Crystal, Space group, System, Theory, Remark, Average volume per atom [Å^3/atom], expt.
GaZnSiN3, "Cc, No. 9", -, DFT (r2SCAN), -, 10.7, -
RhRb5TeO2, "P4/mmm, No. 123", -, DFT (r2SCAN), -, 34.0, -
Ga2S2Te, "R-3m, No. 166", -1% (0001) biaxial strain, r2SCAN+D3(BJ), -, 21.1, -
Zn3BeSe4, "P-43m, No. 215", uniaxially strained by +1.5% along [001], hybrid DFT (HSE06), -, 21.6, -
Sr4Zn3Si, Pmm2, -, DFT (r2SCAN), -, 30.6, -
orthorhombic CoMnGe, -, -, DFT (PBEsol), -, 12.4, -
Pd2Ir7, "P-31m, No. 162", -, PET-OMat-S (machine-learned potential), -, 14.7, -
Ge3P4, "P-43m, No. 215", -, DFT (PBEsol), -, 19.7, -
Mg2AsN3, "Cmce, No. 64", -, PET-OMat-S (machine-learned potential), -, 11.7, -
Al3SbAs2, P-3m1, -, PET-OMAD-S (machine-learned potential), -, 19.6, -
AuGeSb, "F-43m, No. 216", uniaxially strained by +3% along [110], MACE-MPA-0 (machine-learned potential), -, 24.1, -
Sn4HfS7Se3, "P3m1, No. 156", -, rev-vdW-DF2, -, 23.7, -
CdO, Fm-3m, -4.5% uniaxial strain along [001], DFT (PBEsol), -, 12.8, unstrained CdO (Fm-3m): volume 12.95 Å³/atom (diffraction)
MgZnSnO4, Cm, -, DFT (r2SCAN), doubtful: two programs disagree under PBEsol, 12.7, -
Hf2Sc3N4, "R-3m, No. 166", uniaxially strained by +0.5% along [0001], r2SCAN+D3(BJ)-ATM, -, 12.9, -
NiCaF6, "R-3, No. 148", -, hybrid DFT (HSE06), -, 13.6, -